DFT results

Calculations on TiV2Mo intermetallic [F-43m] with PET-OMat-S (machine-learned potential) yield a formation energy per atom of -0.01 eV per atom.
Calculations on MgY2GeN4 [I-42m] with GGA-PBEsol yield a hole effective mass m_h* harmonically averaged over directions of 1.594 m_0, a Voigt–Reuss–Hill shear modulus of 30.50 GPa, an E_Hill of 84.27 GPa, an elastic stiffness c11 of 165.2 GPa and an elastic stiffness c12 of 98.78 GPa.
With r²SCAN, we obtain for Al2B3P4Sb [R3m] a mean atomic volume of 16.5 Å^3/atom.
Calculations on NaBaSeF [P4/nmm] with r²SCAN yield a lowest ω_opt(Γ) (< 0 if imaginary) of 62.75 cm-1, an average ε_∞ of 3.721 and a n_∞ (orientational average) of 1.929.
With WC, we obtain for ordered Sr0.25Ca0.75O [Pm-3m] a mean atomic volume of 14.5 Å^3/atom.
Calculations on the cadmium zinc scandium oxide CdZnSc4O8 [F-43m] (lattice parameters set to CdZnIn4O8 values) with HSE06 yield a calculated lowest direct bandgap of 4.454 eV.
With LDA, we obtain for the tungsten rhenium telluride WReTe4 [R3m] a mean atomic volume of 24.6 Å^3/atom.
Calculations on the calcium scandium oxide Ca2Sc2O5 [P4/mmm] with r²SCAN yield a formation energy per atom of -3.36 eV per atom.
With AM05, we obtain for Mg5ZnS2Te4 [P3m1] (biaxially strained by +2.4% in the (0001) plane, cell otherwise fixed) a calculated E_g of 1.68 eV.
Calculations on KNaCdSnS4 [I-4] with r²SCAN yield a calculated E_g of 2.47 eV.
Calculations on Sr4SbCl5 [Immm] with GGA-PBEsol yield a formation energy per atom of -2.16 eV per atom.
Calculations on the niobium rhodium antimonide NbRhSb [F-43m] with AM05 (remark: doubtful) yield a mean atomic volume of 19.3 Å^3/atom.
With rSCAN, we obtain for RuAl4 intermetallic [P-6m2] a calculated E_g of 0.00 eV.
With GGA-PBEsol, we obtain for In5GaP5As [Pmm2] a mean atomic volume of 24.9 Å^3/atom.
Calculations on Zn2SCl2 [P-3m1] with SevenNet-0+D3(BJ) (machine-learned potential) (remark: without LO-TO splitting) yield a highest optical phonon frequency at Γ of 259 cm-1.
With GGA-PBEsol, we obtain for HfTiWN3 [I4mm] a formation energy per atom of -1.26 eV per atom.
With r²SCAN, we obtain for the strontium rhodium gallium nitride Sr2RhGaN [P4/mmm] a formation energy per atom of -0.52 eV per atom.
Calculations on CrB3 [R-3m] with PBEsol+DMFT yield a largest local d moment surviving at long times in the paramagnet of 0.050 μ_B, a maximum equal-time d-shell moment of 1.848 μ_B and a quasiparticle mass enhancement 1/Z of 1.160.
With PET-OMAD-S (machine-learned potential), we obtain for In2Ga2PAs3 [P3m1] (uniaxial strain ∥ [0001]: +3.6%) (remark: without LO-TO splitting) a highest optical phonon frequency at Γ of 297 cm-1.
With GGA-PBEsol, we obtain for CdAlSbSe [R3m] (-1% biaxial strain parallel to (0001)) a total energy per atom referenced to zero strain of 1.810 meV per atom and an average in-plane stress (σ_xx + σ_yy)/2 (tensile > 0) of -1.028 GPa.
Calculations on the rubidium zinc gallium bromide RbZnGaBr6 [P312] with GGA-PBEsol yield a calculated lowest direct bandgap of 2.544 eV.
Calculations on Ge2Sn2Si3C [Amm2] with r²SCAN yield a ρ_calc of 4.625 g/cm³, an avg. NN distance r_NN of 2.232 Å, a unit-cell parameter a of 3.908 Å, a lattice constant b of 7.909 Å, a c-axis length of 11.13 Å and an average nearest-neighbor distance around Si (CN = 2) of 2.320 Å.
With PET-OMat-S (machine-learned potential), we obtain for ordered Al0.5In0.5Sc [P4/mmm] a Voigt–Reuss–Hill shear modulus of 31.35 GPa, an E_Hill of 81.44 GPa, an elastic stiffness c11 of 117.3 GPa, an elastic stiffness c12 of 16.79 GPa, an elastic stiffness c13 of 65.34 GPa and an elastic stiffness c33 of 81.73 GPa.
With MACE-MPA-0+D3(BJ) (machine-learned potential), we obtain for the magnesium lead sulfide Mg2PbS3 [P-3m1] a mean atomic volume of 20.0 Å^3/atom.
Calculations on SrCuO6I [P312] with HSE06 yield a lowest ω_opt(Γ) (< 0 if imaginary) of 121.6 cm-1.
Calculations on CaCuGeH [P4/nmm] with GGA-PBEsol yield a bulk modulus B_0 of 57 GPa.
With r²SCAN, we obtain for the potassium selenide KSe8 [I-4m2] (remark: doubtful: it relaxed to a cell whose proportions differ from the given one's by over 8%) a calculated E_g of 0.00 eV.
Calculations on beryllium monoxide (BeO) [Pm-3n] with PET-OMat-S (machine-learned potential) yield a mean atomic volume of 8.6 Å^3/atom. When BeO (P63mc) is measured, the volume is 6.90 Å³/atom (diffraction).
With HSE06+D3(BJ), we obtain for PtSSe [C2/m] (+1.2% biaxial strain parallel to (100)) a calculated lowest direct bandgap of 1.440 eV, a total energy per atom referenced to zero strain of 3.864 meV per atom and an average in-plane stress (σ_xx + σ_yy)/2 (tensile > 0) of 2.538 GPa.
With r²SCAN, we obtain for coloradoite (mercury(II) telluride) (+1.5% biaxial strain parallel to (110)) a total energy per atom referenced to zero strain of 3.101 meV per atom and an average in-plane stress (σ_xx + σ_yy)/2 (tensile > 0) of 0.951 GPa.
Calculations on the sodium lithium tin oxide Na2Li2SnO4 [C2/m] with SevenNet-l3i5+D3(BJ) (machine-learned potential) (remark: without LO-TO splitting) yield a highest optical phonon frequency at Γ of 617 cm-1.
With GGA-PBEsol, we obtain for Ba3SrZnCd intermetallic [Amm2] a mean atomic volume of 40.7 Å^3/atom.